Computed values

r²SCAN predicts that SrSbAsO₆ [P312] has a m_e* of 0.43 m₀.
r²SCAN+rVV10 predicts that LiHfPtAl [F-43m] has a volume per atom of 15 A^3/atom.
PET-OMat-S (machine-learned potential) predicts that Ge3SeTe2 [P3m1] (-1.2% biaxial strain in the (0001) plane) has a total energy per atom referenced to zero strain of 1.604 meV/atom and an average of the two in-plane principal stresses (tension taken as positive) of -0.818 GPa.
Measurements on In3PAs2 (alloy, F-43m) find a band gap of 0.7 eV (0 K, transmission edge and photoluminescence). GGA-PBEsol gives In3PAs2 [I4/mmm] a calculated E_g of 0.0 eV.
HSE predicts that Sr2In2PAs [P-6m2] (on the lattice of Sr2Au2PAs) has a DOS near E_F (about ±0.2 eV) of 0.429 states/eV per atom.
PET-OMAD-S (machine-learned potential) predicts that Ga₃PtSr [I4mm] has a volume per atom of 20 A^3/atom.
r²SCAN gives WZnN₂ [P6₃/mmc] (-0.75% biaxial strain in the (10-10) plane) a total energy per atom referenced to zero strain of 2.086 meV/atom and an average of the two in-plane principal stresses (tension taken as positive) of -4.532 GPa.
HSE gives NaRbTeBr₆ [P312] (remark: doubtful) a harmonic mean of the directional hole effective masses of 4.942 m₀.
LDA predicts that BiNa₂Cs [R3̄m] (remark: doubtful: it relaxed to a cell whose proportions differ from the given one's by over 8%) has an enthalpy of formation of -0.5 eV per atom.
vdW-DF predicts that CaMg₃ [Fm3̄m] (on the lattice of Mg3La) has a DOS near E_F (about ±0.2 eV) of 0.600 states/eV per atom and a mean Fermi speed of 6.608 10⁵ m/s.
LC-ωPBE gives Li₂RbAs [R3m] a calculated E_g of 4.8 eV.
r²SCAN gives MoLaN₃ [Ama2] an enthalpy of formation of -1.1 eV per atom.
WC gives SnAg₄Au [C2/m] a DOS near E_F (about ±0.2 eV) of 0.274 states/eV per atom.
PET-OMat-S (machine-learned potential) gives Sn₂Cu₂Co [P6̄m2] a G_H of 51.54 GPa, a VRH Young's modulus of 133.8 GPa, an elastic constant C11 of 180.4 GPa, an elastic constant C12 of 92.65 GPa, an elastic constant C13 of 54.31 GPa and an elastic constant C33 of 232.0 GPa.
LDA predicts that Ga₂Cd₆N [Fm3̄m] (on the lattice of Mg6Ga2N) has a DOS near E_F (about ±0.2 eV) of 0.334 states/eV per atom.
Experiment gives ZnAg2SiS4 (monoclinic, Pc) a band gap of 3.28 eV (direct). r²SCANh gives ZnAg₂SiS₄ [I4̄] a calculated E_g of 2.8 eV.
MACE-MPA-0 (machine-learned potential) gives Al₃PtCo₂ [P4/mmm] (remark: doubtful: it relaxed to a cell whose proportions differ from the given one's by over 8%) an enthalpy of formation of -0.7 eV per atom.
AM05 gives Fe3GaSi2 [P6/mmm] (+1.6% biaxial strain in the (0001) plane) a DOS near E_F (about ±0.4 eV) of 0.584 states/eV per atom and a largest local spin magnetic moment μ_spin of 1.547 μ_B.
AM05 predicts that WTaS₄ [P6̄m2] has a DOS near E_F (about ±0.2 eV) of 0.389 states/eV per atom.
rVV10 predicts that ZnPbSSe [P6₃mc] has a m_e* of 0.29 m₀.
optPBE-vdW gives Be₂Li₃NaTe₄ [Cm] a harmonic mean of the directional hole effective masses of 0.469 m₀.
PBEsol+DMFT gives Mn2FeSn [F-43m] a highest long-lived on-site d-electron moment in the paramagnetic (PM) phase of 3.470 μ_B and a maximum short-time (τ = 0) d-shell moment of 3.640 μ_B.
r²SCAN+SOC predicts that CdZnHgSe₃ [Cc] (remark: doubtful: it includes the strain energy of another functional's geometry) has an enthalpy of formation of -0.6 eV per atom.
LDA gives PbCdPAs [R3m] an enthalpy of formation of 0.1 eV per atom.